Simulation summary

When SrZrSb2 (R-3m) is calculated with rVV10, the DOS near E_F (about ±0.2 eV) is 0.244 states/eV per atom and the mean carrier speed at the Fermi energy is 5.509 10⁵ m/s.
We ran r2SCAN meta-GGA on Ni3AgSn2Sb (Cm) (+1.5% biaxial strain in the (100) plane) and found that its distance from nickel to the furthest atom in its first coordination sphere is 2.810 Å and its lattice strain Δd/d_0 of the (100) planes is -1.760 %.
When Ag2SnGeTe4 (Fmm2) is calculated with DFT-LDA (remark: doubtful: it includes the strain energy of another functional's geometry), the formation energy from the elements is 0.00 eV/atom.
We ran LAK on tetragonal Na3CrO4 (I-42m) and found that its largest on-site spin moment is 1.000 Bohr magnetons.
When orthorhombic InGa4P2As3 (Imm2) is calculated with GLLB-SC, the theoretical band gap is 1.05 eV.
We ran HSE06 hybrid DFT on SnVMoS6 (P3m1) (at 4 GPa) and found that its net spin moment is 0.12 μ_B/atom.
We ran r2SCAN meta-GGA on orthorhombic PuGe (Pnma) ((100) in-plane biaxial strain of +1.5%) and found that its DOS near E_F (about ±0.2 eV) is 1.216 states/eV per atom, its spin polarization near E_F is 76.69 % and its largest on-site spin moment is 5.435 Bohr magnetons.
When orthorhombic Ga4AlSb2As3 (Imm2) is calculated with AK13, the electron band mass is 0.08 m₀.
When orthorhombic ordered Ge0.5Si0.5O2 (Fdd2) (uniaxial strain ∥ [001]: +3%) is calculated with r2SCAN meta-GGA, the m_h* (harmonic average over directions) is 2.205 m₀, the elastic strain energy is 3.012 meV atom⁻¹ and the σ (uniaxial, tension positive) is 2.288 GPa.
When monoclinic ordered Ta2.5Nb0.5S4 (Pm) (under 1.5 GPa pressure) is calculated with r2SCAN meta-GGA, the a-axis lattice constant is 9.575 Å, the unit-cell parameter b is 3.342 Å, the lattice parameter c is 9.583 Å, the mass density is 7.838 g/cm³, the average nearest-neighbor distance is 2.470 Å and the shortest center-to-vertex distance in the Ta coordination polyhedron is 2.449 Å.
We ran PET-OMat-S (machine-learned potential) on rhombohedral SrBiFeSnO6 (R3) (remark: not the ground state) and found that its c44 is 62.24 GPa, its Voigt-Reuss-Hill Poisson ratio ν_VRH is 0.287, its polycrystalline longitudinal sound velocity is 5.418 km/s, its shear sound speed (polycrystalline) is 2.959 km/s and its elastic Debye temperature θ_D is 413.9 K.
We ran DFT (PBEsol) on TlVF6 (R-3) (on the lattice of TlCrF6) and found that its theoretical band gap is 1.71 eV.
We ran TM on hexagonal CoNi5 (P-62m) ((0001) in-plane biaxial strain of -2%) and found that its DOS near E_F (about ±0.2 eV) is 1.343 states/eV per atom, its spin polarization near E_F is -78.28 % and its largest on-site spin moment is 1.831 Bohr magnetons.
When orthorhombic Ti2CuAl (Pmmm) (under 12 GPa pressure) is calculated with r2SCAN meta-GGA, the distance from titanium to the furthest atom in its first coordination sphere is 2.786 Å and the dilatation ΔV/V is -7.684 %.
We ran evGW0@r2SCAN on tetragonal CaWO4 (I4_1/a) (uniaxial strain ∥ [001]: +3%) and found that its theoretical band gap is 6.70 eV.
We ran DFT (PBEsol) on Fe2PtNi9 (Cmmm) (+3% uniaxial strain along [001], other dimensions held) and found that its DOS near E_F (about ±0.4 eV) is 1.123 states/eV per atom, its spin polarization near E_F is -52.61 %, its largest on-site spin moment is 2.861 Bohr magnetons and its σ (uniaxial, tension positive) is 8.438 GPa.
We ran r2SCAN meta-GGA on Fe2PtNi3 (P4/mmm) (remark: doubtful: it includes the strain energy of another functional's geometry) and found that its formation energy from the elements is -0.07 eV/atom.
When TaS2 (R-3m) (at 2 GPa) is calculated with r2SCAN meta-GGA, the theoretical band gap is 0.00 eV.
We ran r2SCANh on trigonal BiTeF (P3m1) and found that its theoretical band gap is 1.73 eV.
When RhCo3O (Pm-3m) is calculated with RPA@PBEsol (remark: doubtful: it includes the strain energy of another functional's geometry), the formation energy from the elements is -0.07 eV/atom.
We ran HSE12s+SOC on MoOs3 (Pmmn) and found that its theoretical band gap is 0.00 eV.
We ran HSE06@PBE on tetragonal ordered Ge0.125Si0.875 (I-42m) and found that its theoretical minimum direct band gap is 1.226 eV.
When tetragonal MgNi2B2 (I4/mmm) is calculated with HSE06 hybrid DFT, the formation energy from the elements is -0.19 eV/atom.
When orthorhombic GaScO3 (Cmcm) is calculated with SevenNet-0 (machine-learned potential) (remark: without LO-TO splitting), the highest Γ-point phonon frequency is 629 cm-1.
We ran r2SCAN meta-GGA on Cr3Au5 (Cmmm) (+3% biaxial strain in the (001) plane) (remark: not the ground state) and found that its net spin moment is 1.61 μ_B/atom.
When rhombohedral RbF (R3m) is calculated with PET-MAD-S 1.6 (machine-learned potential), the cell volume per atom is 22.2 Å^3/atom. In the lab, RbF (Fm-3m) shows a volume of 22.43 Å³/atom (diffraction).
We ran DFT (PBEsol) on tetragonal Cs2NbBr2I4 (I4/mmm) and found that its DOS near E_F (about ±0.2 eV) is 1.013 states/eV per atom.
We ran OFR2 on Pd7Tl (Fm-3m) and found that its cell volume per atom is 15.4 Å^3/atom.
We ran DFT (PBEsol) on hexagonal LaCuSe2 (P6_3/mmc) and found that its theoretical band gap is 1.76 eV.
We ran DFT (PBEsol) on orthorhombic BaLuAgS2Te (Cmcm) and found that its cell volume per atom is 26.7 Å^3/atom.
We ran DFT-LDA on cubic RhNi7 (Fm-3m) ((001) in-plane biaxial strain of -0.8%) and found that its DOS near E_F (about ±0.2 eV) is 1.761 states/eV per atom, its spin polarization near E_F is -50.71 %, its largest on-site spin moment is 0.750 Bohr magnetons, its MCA energy (positive for easy-axis anisotropy) is -0.008 meV atom⁻¹, its E_MCA/V (easy axis positive) is -0.128 MJ/m³ and its orbital part of the moment on the most strongly magnetic element is 0.043 Bohr magnetons.
When hexagonal ZrO (P-62m) is calculated with r2SCAN meta-GGA, the c33 is 380.4 GPa, the c44 is 138.9 GPa, the Voigt-Reuss-Hill Poisson ratio ν_VRH is 0.250, the polycrystalline longitudinal sound velocity is 7.413 km/s, the shear sound speed (polycrystalline) is 4.282 km/s and the elastic Debye temperature θ_D is 603.7 K.